Calculated properties

Crystal, Symmetry, System, Functional, Remark, Result, measured
SrEuCu2As2, P-3m1, -, HSE06 hybrid DFT, -, largest spin moment on one atom 6.972 μB, -
BaSrCoNiO6, F-43m, -, HSE06 hybrid DFT, -, largest spin moment on one atom 3.222 μB, -
ilmenite-type CoMnO3, -, -, r2SCAN meta-GGA, -, largest spin moment on one atom 2.591 μB, -
CaInVF6, P312, -2.25% [0001] uniaxial strain, WC, -, largest spin moment on one atom 1.809 μB, -
NaTbO2, I4_1/amd, -, r2SCAN+SOC, -, "largest spin moment on one atom 5.769 μB; largest orbital moment on one atom, in size 0.368 μB", -
YFeB2O6, R-3, -, DFT-LDA, not the ground state, largest spin moment on one atom 4.195 μB, -
Fr2RhF5, P4/mmm, -3% biaxial strain in the (001) plane, r2SCAN meta-GGA, -, "largest spin moment on one atom 0.000 μB; energy relative to the unstrained cell 5.685 meV/atom; mean in-plane stress, positive in tension -1.371 GPa", -
V6WO12, R-3, -, r2SCAN meta-GGA, doubtful: two programs disagree under PBEsol, largest spin moment on one atom 1.604 μB, -
Rb4IrO4, C2/m, lattice fixed to that of Cs4IrO4, r2SCAN meta-GGA, -, largest spin moment on one atom 1.387 μB, -
ErWO4, Cmmm, -, PBEsol+SOC, -, "largest spin moment on one atom 2.498 μB; largest orbital moment on one atom, in size 3.011 μB", -
CaCe2ZrO6, R-3, -, vdW-DF-cx+U+SOC, -, "largest spin moment on one atom 0.935 μB; largest orbital moment on one atom, in size 0.260 μB", -
Cu2NiSiO4, P2/m, -0.8% [001] uniaxial strain, DFT (PBEsol), -, "largest spin moment on one atom 1.510 μB; energy relative to the unstrained cell 0.548 meV/atom; uniaxial stress, positive in tension -2.207 GPa", -
Cs2KCuF6, Fm-3m, -, DFT-LDA, -, largest spin moment on one atom 1.019 μB, -
V4I3Br5, Cm, -, DD-r2SCANH, not the ground state, largest spin moment on one atom 2.751 μB, -
LuCo4Au, F-43m, -, optB86b-vdW+SOC, -, "largest spin moment on one atom 1.473 μB; largest orbital moment on one atom, in size 0.101 μB", -
CeAgGe, P63mc, -, HSE06 hybrid DFT, -, largest spin moment on one atom 0.996 μB, "ordered moment = 1.6 μB (for Ce, neutron powder diffraction)"
BaMnSO, P2_1/m, "biaxial ε∥ = +2%, (010) plane", N12-SX, -, largest spin moment on one atom 4.186 μB, -
NiZrO3, R-3, -, r2SCAN meta-GGA, -, largest spin moment on one atom 1.687 μB, -
BaMnWO6, P312, "uniaxial strain ∥ [11-20]: +2%, transverse dimensions constant", HSE06 hybrid DFT, -, "largest spin moment on one atom 2.792 μB; energy relative to the unstrained cell 3.922 meV/atom; uniaxial stress, positive in tension 4.330 GPa", -
Li2CrOF5, Cm, -, r2SCAN+rVV10, -, largest spin moment on one atom 1.200 μB, -
Au2MnGeS4, I-4, -, DFT-LDA, -, largest spin moment on one atom 3.940 μB, -
CuC4N2H4Cl2, C2/m, at 1.5 GPa, PBEsol+SOC, -, "largest spin moment on one atom 0.511 μB; largest orbital moment on one atom, in size 0.019 μB", -
AcCuTeO6, P312, +1.2% shear deformation between [11-20] and [0001], r2SCAN+rVV10, -, largest spin moment on one atom 1.035 μB; energy relative to the unstrained cell 0.381 meV/atom; shear stress 0.745 GPa, -
FeO, Cmc21, on the lattice of CoO, HSEsol, -, largest spin moment on one atom 3.541 μB, "FeO (Fm-3m): ordered moment = 4.03 μB (for Fe, for the composition Fe₀.₉₉O, at 8 K, by neutron diffraction, on a powder)"